Computed values

When a (11-20)-oriented film of As2Mg2Y (film thickness ~11 Å, plane indexed on the ordered lattice) is calculated with PBEsol, the work function Φ is 3.39 eV.
When orthorhombic As7Ga6In [Imm2] is calculated with GLLB-SC, the computed largest Eg near the Fermi energy is 0.667 eV and the computed highest occupied to lowest unoccupied eigenvalue gap is 0.667 eV.
We ran HSE06 on In4GaAl2As7 [R3m] and found that its computed largest Eg near the Fermi energy is 0.712 eV and its computed highest occupied to lowest unoccupied eigenvalue gap is 0.712 eV.
We ran PET-OMat-S (machine-learned potential) on tetragonal CuPt5 [P4/mmm] and found that its average volume per atom is 15.0 Å³ per atom.
When a neutral hydrogen interstitial defect in tetragonal Mg3Zr [P4/mmm] (32-atom cell, Zr-rich growth conditions) is calculated with PBEsol, the ΔEf is -0.83 eV.
We ran r2SCAN on monoclinic AlAs2Ga3Sb2 [Pm] and found that its computed highest occupied to lowest unoccupied eigenvalue gap is 0.109 eV.
We ran rev-vdW-DF2 on monoclinic FeIY [C2/m] and found that its lattice parameter a is 6.780 Å, its unit-cell parameter b is 3.919 Å, its unit cell dimension c is 11.65 Å, its ρ is 5.830 g/cc, its mean nearest-neighbor separation is 2.772 Å and its mean separation ⟨d⟩ between iron and its 3 closest neighbors is 2.263 Å.
We ran PBEsol+DMFT on shcherbinaite (O5V2) and found that its long-time d-shell moment in the paramagnet (maximum over sites) is 0.012 Bohr magnetons and its max. d-shell μ_inst is 1.462 Bohr magnetons.
We ran AM05 on the (11-20) face of rhombohedral Al2In3P3Sb2 [R3m] (8.4 Å thick film) and found that its E_vac − E_VBM is 4.84 eV.
We ran MACE-MPA-0 (machine-learned potential) on Al substituting for Si in Ba3SiO5 [P-43m] (1 in 4) and found that its substitutional energy is 1.39 eV.
When a phosphorus atom occupying a selenium lattice site in a sheet of Mo2S2SeTe (1 out of 6) is calculated with HSE06, the lattice parameter a is 3.270 Å, the unit-cell parameter b is 5.634 Å, the geometric thickness (center to center of the outermost atoms) is 3.631 Å, the average distance from the impurity site to the 3 nearest atoms is 2.376 Å and the relative variation of the area per atom is 0.209 %.
We ran HSE06 on Cr substituting for Al in Pt3Al [I4/mcm] (1 in 8) and found that its substitutional energy is 2.33 eV.
We ran LDA on a 2D sheet of hexagonal C2FKO6Pb2 [P6_3/mmc] (2 monolayers) and found that its cleavage energy is 0.52 J m⁻².
When a silicon atom occupying a phosphorus lattice site in monoclinic AsBeGeP [Cc] (1 out of 8) is calculated with r2SCAN+D3(BJ), the substitutional energy is 1.82 eV.
When wurtzite InP [P63mc] is calculated with PBEsol, the B0 is 67 GPa. In experiments on InP (F-43m), the bulk modulus is 71 GPa (from measured elastic constants).
When Re substituting for Fe in FePt3 [P4/mmm] (1 in 8) is calculated with PBEsol+DMFT, the long-time d-shell moment in the paramagnet (maximum over sites) is 2.929 Bohr magnetons and the max. d-shell μ_inst is 3.063 Bohr magnetons.
When the (110) face of tetragonal AlPtRuTi [P4mm] (4.4 Å thick film) is calculated with r2SCAN+D3(BJ), the work function Φ is 4.67 eV.
When the (010) face of monoclinic AgAuNi2Sn4 [C2/m] (8.2 Å thick film) is calculated with r2SCAN, the electronic DOS in a window of about ±0.2 eV centered on the Fermi energy is 0.626 states/eV per atom.
We ran PBEsol on cubic Ca3NZn [Pm-3m] and found that its average volume per atom is 22.5 Å³ per atom.
When a neutral Au vacancy (4-fold site) in Ba2Au3Ga4Ge [P-4m2] (30-atom cell, from the pure elements) is calculated with r2SCAN+SOC (remark: doubtful: it includes the strain energy of another functional's geometry), the ΔEf is 0.78 eV.
We ran HSE06 on the (10-10) face of hexagonal LaPbPd [P-62m] (6.7 Å thick film) and found that its electronic DOS in a window of about ±0.2 eV centered on the Fermi energy is 0.653 states/eV per atom.
When tetragonal Ag2AuNTe4 [P-42_1m] is calculated with PBEsol, the average volume per atom is 25.9 Å³ per atom.
We ran PBEsol on a tellurium atom occupying an aluminum lattice site in tetragonal Al2MgO4 [I4_1/amd] (1 out of 8) and found that its total spin magnetic moment of the cell is 0.999 Bohr magnetons and its max. atomic spin moment ms is 0.337 Bohr magnetons.
We ran LDA on orthorhombic Al7GeTi8 [Immm] (pair in the close arrangement) and found that its electronic DOS in a window of about ±0.4 eV centered on the Fermi energy is 0.832 states/eV per atom.
We ran r2SCAN on the (001) surface of Ru5PdGa6 [Immm] (12.7 Å film) and found that its work function Φ is 4.79 eV.
When the (001) face of orthorhombic Cu6FePd5 [Immm] (11.5 Å thick film) is calculated with MACE-MPA-0 (machine-learned potential), the surface energy per unit area is 1.33 J m⁻².
We ran r2SCAN+D3(BJ)-ATM on the (010) surface of Sc3P2 [Pnma] (7.5 Å film) and found that its work function Φ is 3.44 eV.
When the (11-20) face of trigonal BiCsF6Hg [P312] (12.5 Å thick film) is calculated with r2SCAN, the E_vac − E_VBM is 6.87 eV.
When trigonal AlMo3N6W2 [P3m1] is calculated with LDA, the electronic DOS in a window of about ±0.4 eV centered on the Fermi energy is 0.580 states/eV per atom.
We ran HSE06 on a silver atom occupying a palladium lattice site in pyrite-type N2Pd (1 out of 8) and found that its computed highest occupied to lowest unoccupied eigenvalue gap is 0.000 eV.
When Ge substituting for O in 2H-BaNiO3 [P63/mmc] (1 in 18) is calculated with MS-PBEl, the total spin magnetic moment of the cell is 2 Bohr magnetons and the max. atomic spin moment ms is 0.766 Bohr magnetons.
We ran HSE06 on the (0001) face of trigonal Fe2Ga3 [P-3m1] (4.9 Å thick film) and found that its computed band gap is 0.00 eV.